Simulation summary

ordered Sn0.5Si1.5GeC [Pm] | PET-MAD-S 1.6 (machine-learned potential) | B_0 110 GPa
NiZnSn2, (10-10) slab, about 7 Å thick, with In for the outermost Sn | DFT (PBEsol) | mean NN distance 2.511 angstrom | shortest interatomic distance between a substituted site and the remainder of the film 2.534 angstrom
quartz-type germanium oxide | HSE06 hybrid DFT | calculated energy band gap 5.31 eV; vs measured: band gap = 6.6 eV (hexagonal, quartz type)
ordered Ge0.5Si0.5S2 [I-4], substitutional B impurity at the Ge site, 1 in 5 | DFT (PBE) | ΔE_sub 1.36 eV
LiRh2Si2 [P4/mbm], Ge substituting for Si, 1 in 12 | DFT-LDA (remark: doubtful: it includes the strain energy of another functional's geometry) | ΔE_sub 0.69 eV
Ta3Nb4VC5N3 [Cm] | DFT (PBE) (remark: doubtful: it includes the strain energy of another functional's geometry) | mixing energy relative to Ta3Nb4VN8 and Ta3Nb4VC8 in the Cm structure -21.73 meV/atom
Rh [Fm-3m], (111) surface, 10.9 Å film | rSCAN | vacuum work function 5.23 eV; vs measured: work function = 5.6 eV ((111) face)
Al8C3Si2Ge [Cm] | PET-MAD-S 1.6 (machine-learned potential) | atomic volume 15.9 Å3/atom
Si3As4 [P31c], substitutional Ga impurity at the Si site (site 2 of 2), 1 in 12 | r2SCAN meta-GGA | ΔE_sub -0.46 eV
SrCO3 (strontium carbonate) [Pnma], (110) surface, 11.2 Å film | revPBE | conduction band minimum below the vacuum level 1.97 eV
In8Al3GaP12 [P1] | PBE+D4 (remark: doubtful: it includes the strain energy of another functional's geometry) | mixing energy relative to In2GaP3 and In2AlP3 in the Cm structure 0.290 meV/atom
TiMoTe4 [P-6m2], under +1.5% of biaxial strain in the (0001) plane | DFT-LDA | N(E) within ~0.4 eV of E_F 0.397 states/eV per atom